Calculated properties

formula  symmetry  system  functional  remark  result  measured
RbLi5Mg3V4Si16O48  P-1  -  DFT-r2SCAN  -  incompressibility 49 GPa  -
Cu7Mo3O15(ClO4)(OH)  No. 1  -  DFT-HSE06  -  formation energy from the elements -1.0 eV per atom  -
Cs2PdTe2  C2/m  (100) surface  DFT-r2SCAN  -  surface energy per unit area 0.3 J m⁻²  -
(02-21) Y6Pt7Zn surface  No. 148  -  DFT-r2SCAN  -  surface energy per unit area 1.2 J m⁻²  -
Ba6Hf5TiO18  No. 38  -  DFT-r2SCAN  -  incompressibility 162 GPa  -
VO2(OH)  P21/c  -  r2SCAN+U+rVV10  -  incompressibility 41 GPa  -
(110) HfNi4Si2 surface  No. 136  treated as non-magnetic  DFT-r2SCAN  -  surface energy per unit area 2.4 J m⁻²  -
Li2FeO4  Fd-3m  start: r²SCAN  spin-polarised G0W0 from r2SCAN (with PBEsol+U's spin-orbit coupling added)  -  r2SCAN+G0W0 band gap with SOC 2.38 eV; conduction band edge spin splitting (r2SCAN+G0W0 with SOC) 0.00 eV; onset of unoccupied d states measured from the conduction band bottom (G0W0+SOC, r2SCAN starting point) 0.00 eV  -
CdS  No. 194  -  DFT-r2SCAN  -  ε∞ (r2SCAN) 7.86  CdS (P63mc): electronic permittivity 5.26
Rb6V2O7(O2)  No. 4  -  DFT-r2SCAN  -  modulus of rigidity (G) 12 GPa; Young modulus 31 GPa  -
MgCd2ZnS4  No. 7  -  DFT-HSE06  -  calculated band gap Eg 3.0 eV  -
Pd2ZnSi  No. 4  -  DFT-r2SCAN  -  mean atomic volume 14 Å³/atom  -
Li3Ca9Nd3Mg34Zn9  R3m  -  DFT-r2SCAN  -  formation energy from the elements -0.1 eV per atom  -
Tl2Sc4N3  No. 164  -  DFT-r2SCAN  -  formation energy from the elements -1.5 eV per atom  -
Cr5B4  Immm  -  DFT-r2SCAN  -  largest local moment 1.74 μ_B; μ_0M_s 0.06 T; absolute spin polarisation at the Fermi level 13 %  -
α-Bi2Ti4O11  -  -  r2SCAN+rVV10  -  mean atomic volume 12 Å³/atom  volume 12.19 Å³/atom (diffraction)
GdAl2  Fd-3m  -  DFT-r2SCAN  -  mean atomic volume 20 Å³/atom  -
Si3Te4  R-3m  (0001) surface  r2SCAN+rVV10  -  work function 4.6 eV  -
Tl2ReO5  No. 143  -  DFT-r2SCAN  -  volumetric mass density 7.24 g/cc; cohesive energy 4.63 eV per atom  -
YAgF4  No. 62  -  DFT-r2SCAN  -  formation energy from the elements -3.4 eV per atom  -
TiIrP  F-43m  -  DFT-r2SCAN  -  net magnetization 0.0 μB/atom  -
Ta4Co6Rh5Ir  I-4m2  -  DFT-r2SCAN  -  net magnetization 0.4 μB/atom  -
Sc4Ta2C5  No. 10  -  DFT-r2SCAN  the magnetic order is undecided  largest local moment 0.03 μ_B; μ_0M_s 0.04 T; absolute spin polarisation at the Fermi level 32 %  -
CuSi5(P2O7)6  No. 2  -  DFT-r2SCAN  the magnetic order is undecided  net magnetization 0.0 μB/atom  -